[SevenNet-0 (machine-learned potential)] tetragonal Zn4Ag4Au (#139): shear modulus (Hill average) = 7.72 GPa, Young's modulus (Hill average) = 22.52 GPa, elastic constant C11 = 105.0 GPa, elastic constant C12 = 86.47 GPa, elastic constant C13 = 84.33 GPa, elastic constant C33 = 90.19 GPa
[r2SCAN+D3(BJ)-ATM+SOC] orthorhombic WMg3N3 (#63) (remark: doubtful: the k-mesh, or the interpolation on it, may be too coarse): density of states within about 0.4 eV of the Fermi level = 0.035 states/eV per atom
[LAK] rhombohedral Bi2SrO4 (#166), 2D sheet, 1-layer: ionization energy = 4.6 eV
[WC] cubic RhZrAs(1 1 0) slab (#216), 8.5 Å thin film: electron affinity = 3.6 eV
[HSE] monoclinic BiIr2AsS2 (#4): shear modulus (Hill average) = 101.1 GPa, Young's modulus (Hill average) = 250.9 GPa, energy of mixing from IrBiS and IrAsS in the P213 structure = 67.04 meV/atom, Poisson's ratio (Hill average) = 0.241, longitudinal speed of sound in a polycrystal = 5.100 km/s, transverse speed of sound in a polycrystal = 2.980 km/s
[N12-SX] stannite-type SnZnCu2S4, selenium replacing tin (Se_Sn), 1 of 4 replaced: calculated widest gap near the Fermi level = 0.871 eV, calculated gap between filled and empty levels = 0.871 eV
[r²SCAN] monoclinic In2Na2SiS6 (#9), selenium replacing sulfur (Se_S) (site 1 of 6), 1 of 24 replaced: substitution energy = 0.2 eV
[HSE06+D3(BJ)] monoclinic Nb2PdS6 (#12), phosphorus replacing sulfur (P_S) (site 1 of 3), 1 of 18 replaced: substitution energy = 1.9 eV
[r²SCAN] tetragonal SrRbSb (#129): hole mass (harmonic mean over directions) = 1.028 m_e, shear modulus (Hill average) = 7.37 GPa, Young's modulus (Hill average) = 19.23 GPa, elastic constant C11 = 32.11 GPa, elastic constant C12 = 3.31 GPa, elastic constant C13 = 12.44 GPa
[GGA-PBEsol] rhombohedral Sr4N2HBr (#166), neutral hydrogen vacancy (V_H), periodic cell with 32 atoms: net spin moment of the cell = 1 μB, largest spin moment on one atom = 0.026 μB
[PET-OMat-S (machine-learned potential)] orthorhombic AlMnSi (#62), neutral aluminum vacancy (V_Al), 24-atom cell, chemical potentials of the pure elements: defect formation energy = 2.0 eV
[GGA-PBEsol] tetragonal PtRh9Ru2 (#123), neutral rhodium vacancy (V_Rh) (site 1 of 4), 48-atom cell, chemical potentials of the pure elements: defect formation energy = 2.0 eV
[PET-OMat-S (machine-learned potential)] Li7TaO6 (R3), As substituting for Li (site 1 of 3), 1 in 14: substitution energy = 5.7 eV
[r²SCAN] tetragonal Al4Fe5Si(1 1 0) slab (#123), 4.0 Å thin film: surface energy = 1.7 J/m2
[PET-OMat-S (machine-learned potential)] tetragonal Ag4Pt (#87): energy of formation = 0.0 eV/atom
[HSE] orthorhombic ZnSrSb2(0 1 0) slab (#62), 10.9 Å thin film: calculated band gap = 0.0 eV
[r2SCAN+D3(BJ)] rhombohedral GeP (#160), 2D sheet, 1-layer: energy of formation = 0.0 eV/atom
[HSE] Sn, thin (110)-oriented layer, ~8 Å thick, outermost Sn replaced by Ge (remark: doubtful): density of states within about 0.2 eV of the Fermi level = 0.384 states/eV per atom
[r²SCAN] hexagonal InY3N2 (#194), neutral yttrium interstitial (Y_i), 36-atom cell, chemical potentials of the pure elements: defect formation energy = 1.4 eV
[M08-SO] anticotunnite Li2O: calculated widest gap near the Fermi level = 10.18 eV, calculated gap between filled and empty levels = 10.18 eV; vs expt.: Li2O (Fm-3m): band gap 8.0 eV
[r2SCAN-L] monoclinic Ni3Pd2Ru3Ge8 (#6): density of states within about 0.4 eV of the Fermi level = 0.319 states/eV per atom
[GGA-PBEsol] CaHf2Ir2 (I4/mmm), Zr substituting for Hf, 1 in 10: substitution energy = 0.1 eV
[DFT-LDA] monoclinic TiHfY4Ca2P8 (#12): density of states within about 0.4 eV of the Fermi level = 0.207 states/eV per atom
[GGA-PBEsol] tetragonal Ni4Cr(1 0 1) slab (#87), 8.7 Å thin film: calculated band gap = 0.0 eV
[GGA-PBEsol] Sc4RhNi2Zn (R-3m), Ru substituting for Rh, 1 in 4: substitution energy = 0.7 eV
[HSE] cubic Rh (#225), substitutional molybdenum atom (Mo_Rh), 1 of 27 replaced: density of states within about 0.4 eV of the Fermi level = 0.866 states/eV per atom
[BEEF-vdW] InGa4Al (C2/m), (110) surface, 11.8 Å film: work function = 4.5 eV
[PET-OMat-S (machine-learned potential)] tetragonal Ag4Lu (#87): energy of formation = -0.2 eV/atom
[rVV10] triclinic HgZn2S3 (#1): energy of formation = -0.5 eV/atom
[vdW-DF-C09] rhombohedral Sn4CuCo2 (#166): density of states within about 0.2 eV of the Fermi level = 0.569 states/eV per atom
[GGA-PBEsol] monoclinic Sn3Ag2Se8 (#12): bulk modulus = 47 GPa
[DFT-LDA] orthorhombic GaCoGe (#62), arsenic replacing germanium (As_Ge), 12.5% As-doped: density of states within about 0.4 eV of the Fermi level = 0.579 states/eV per atom